Task: estimate the r2SCAN+U result for CrWO3 [P21/c].
Answer: high-frequency edge of the phonon DOS 707 1/cm, frequency of the highest longitudinal optical (LO) mode at the Γ point 707 1/cm, average phonon frequency 361 1/cm, Debye temperature from the first moment of the phonon density of states 692 K, max. phononic bandgap width 35 1/cm and phonon zero-point energy E_ZP 67.1 meV per atom

Measurements on La2O3 (P-3m1) find a highest zone-centre phonon of 408 cm⁻¹ (single crystal, Raman spectroscopy).
Task: estimate the DFT (r2SCAN) result for lanthanum oxide [R3̄c, #167] (remark: without LO-TO splitting).
Answer: highest-frequency Γ mode without LO–TO splitting 514 1/cm